Calculated properties

According to r²SCAN, the (100) surface plane of orthorhombic hafnium titanium silicide (HfTiSi2) (space group Pmn21, No. 31) (9.2 Å slab) has a mean density of states in a window of roughly ±0.2 eV centred on E_F of 0.415 states/eV per atom.
According to Stillinger-Weber (force field), rhombohedral cadmium mercury zinc sulfide (CdHgZn3S5) (space group R3m, No. 160) has a softest optical mode frequency at q = 0 (negative if unstable) of 42.45 cm⁻¹.
According to vdW-DF-C09, In_Pt[0] (12-fold site) in tetragonal Pt-In-Pb compound Pt5InPb (space group P4/mmm, No. 123) (simulation box of 28 atoms) has a mean density of states in a window of roughly ±0.4 eV centred on E_F of 0.413 states/eV per atom.
According to GGA-PBEsol, triclinic B3C6PN2 (space group P1, No. 1) has an average volume per atom of 7 Å^3/atom.
According to SevenNet-0 (machine-learned potential), Ti_Ru[0] in full-Heusler TiRu2Al (relative to the pure elements, supercell of 32 atoms) has a defect formation energy of 0.7 eV.
According to GGA-PBEsol, Ag2ClBr (space group P3m1) has a lattice parameter a of 4.267 Å and a unit cell dimension c of 6.879 Å.
When SnTe (Fm-3m) is measured, the bulk modulus is 44.7 GPa (cubic, single crystal, 150 K, from single-crystal elastic constants). According to GGA-PBE, rock-salt SnTe (space group Fm-3m) has a bulk modulus K of 41 GPa.
According to PW91, the (010) surface plane of monoclinic Co-Ag-Al compound Co2Ag2Al3 (space group Cm, No. 8) (5.7 Å slab) has a mean density of states in a window of roughly ±0.2 eV centred on E_F of 0.958 states/eV per atom.
According to GGA-PBEsol, C15 ZrMo2 (space group Fd-3m, No. 227) has a mean density of states in a window of roughly ±0.4 eV centred on E_F of 0.631 states/eV per atom.
At the GGA-PBE level, tetragonal sodium platinum oxide (Na4PtO4) (space group I4/m, No. 87) (remark: doubtful: a missing or small moment may come from starting with too little spin, or none) shows a mean density of states in a window of roughly ±0.4 eV centred on E_F of 0.732 states/eV per atom.
According to PET-OMAD-S (machine-learned potential), rhombohedral SnSiGeC (space group R3m, No. 160) has an average volume per atom of 18 Å^3/atom.
According to MEAM (force field), the (100) surface plane of orthorhombic Co-Pd compound Co3Pd (space group Imm2, No. 44) (7.7 Å slab) has a surface formation energy of 2.2 J/m2.
Experiment gives LaCo2B2 (I4/mmm) a = 3.616, c = 10.215 Å (powder, X-ray diffraction). According to GGA-PBEsol, tetragonal lanthanum cobalt boride (LaCo2B2) (space group I4/mmm, No. 139) has a lattice parameter a of 3.559 Å and a unit cell dimension c of 10.11 Å.
According to DFT-LDA, a 2D sheet of monoclinic WMoS2Te2 (space group Pm, No. 6) (layer count 2) has a mean density of states in a window of roughly ±0.2 eV centred on E_F of 0.347 states/eV per atom.
At the GGA-PBE level, monoclinic hafnium titanium tin sulfide (HfTiSn2S8) (space group C2/m, No. 12) shows a calculated E_gap (HOMO-LUMO) of 0.070 eV.
At the GGA-PBE level, B substituting for Si in Ge7Si (space group R3) (1 in 4) shows a mean density of states in a window of roughly ±0.4 eV centred on E_F of 0.166 states/eV per atom.
According to optB86b-vdW, Ga substituting for Ge (site 1 of 2) in R8 Ge (space group R-3) (1 in 32) (remark: doubtful: it includes the strain energy of another functional's geometry) has a substitutional energy of 0.1 eV.
According to DFT-LDA, the (100) surface of LaRhO3 (space group Pnma) (8.6 Å film) has an avg. NN distance r_NN of 2.059 Å, a film thickness (nucleus to nucleus) of 7.655 Å and a separation of the closest pair of atoms of 1.948 Å.
According to GGA-PBEsol, the (001) surface plane of tetragonal lithium iron oxide (LiFeO2) (space group I41/amd, No. 141) (8.1 Å slab) has an avg. NN distance r_NN of 1.982 Å, a film thickness (nucleus to nucleus) of 6.393 Å and a separation of the closest pair of atoms of 1.968 Å.
According to GGA-PBE, Nb_Ti in tetragonal Ti-W-Al compound TiWAl4 (space group I-4m2, No. 119) (sublattice concentration 1/4) has a lattice parameter a of 3.940 Å, a unit cell dimension c of 24.12 Å, a ⟨d_NN⟩ (dopant site, 12-fold coordination) of 2.847 Å and a per-atom volume change ΔV/V_0 of 0.372 %.
According to HSE06@PBE, a 2D sheet of monoclinic hafnium zirconium sulfide (HfZrS4) (space group P2/m, No. 10) (layer count 2) has a calculated energy band gap of 2.0 eV.
Experimentally, Co (Im-3m) has an ordered moment of 1.7 μB (film, for Co). At the GGA-PBE level, cubic Co (space group Im-3m, No. 229) shows a mean density of states in a window of roughly ±0.4 eV centred on E_F of 1.440 states/eV per atom, a spin polarisation near the Fermi level of -79.22 %, an elastic stiffness constant C11 of 182.3 GPa, an elastic stiffness constant C12 of 211.2 GPa, an elastic stiffness constant C44 of 130.7 GPa and a maximum atom-resolved spin moment of 1.760 μB.
According to GGA-PBEsol, triclinic Zr2SnSiO8 (space group P-1, No. 2) has a hole effective mass (harmonic mean over directions) of 2.176 m₀, a Voigt–Reuss–Hill shear modulus of 103.6 GPa, a Young's modulus E in the Hill approximation of 267.7 GPa and a maximum zone-centre vibrational frequency of the computational cell of 785.5 cm⁻¹.
At the DFT-LDA level, Cd_Al in α-RbAlF4 (space group P4/mbm, No. 127) (sublattice concentration 1/4) (remark: doubtful: it includes the strain energy of another functional's geometry) shows a substitutional energy of 9.4 eV.
At the GGA-PBE level, the (0001) surface plane of alpha-quartz GeO2 (space group P3221, No. 154) (5.8 Å slab) shows a CBM depth below vacuum of 6.1 eV.
At the GGA-PBEsol level, W substituting for Cr in CrB (space group Cmcm) (1 in 12) shows a substitutional energy of 0.5 eV.
At the HSE06@PBE level, K substituting for Cs in CsHSO4 (space group P21/c) (1 in 4) shows a calculated maximum bandgap in the neighbourhood of the Fermi energy of 7.511 eV and a calculated E_gap (HOMO-LUMO) of 7.511 eV.
According to r²SCAN, In substituting for Zn in C15 HfZn2 (space group Fd-3m) (1 in 16) has a mean density of states in a window of roughly ±0.4 eV centred on E_F of 0.806 states/eV per atom.
At the PET-OMAD-S (machine-learned potential) level, the (010) surface plane of orthorhombic zirconium titanium carbide (ZrTiC2) (space group Pmmn, No. 59) (7.2 Å slab) shows a surface formation energy of 2.7 J/m2.
According to r²SCAN+D3(BJ), monoclinic Mo4S5SeTe2 (space group Cm, No. 8) has a calculated energy band gap of 0.8 eV.
Experiment gives IrTe2 (P-3m1) a work function of 5.3 eV (single crystal, (001) face, 298 K, photoemission secondary-electron edge). At the GGA-PBE level, the (10-10) surface plane of trigonal IrTe2 (10.2 Å slab) shows a workfunction of 4.7 eV.
At the revPBE level, P_Te (10-fold site) in triclinic potassium telluride (K5Te3) (space group P-1, No. 2) (sublattice concentration 1/12) (remark: doubtful: the moment doesn't fit the electron count, so bands are partly filled on this k-mesh) shows a total magnetic moment per cell of 2 μB and a maximum atom-resolved spin moment of 1.433 μB.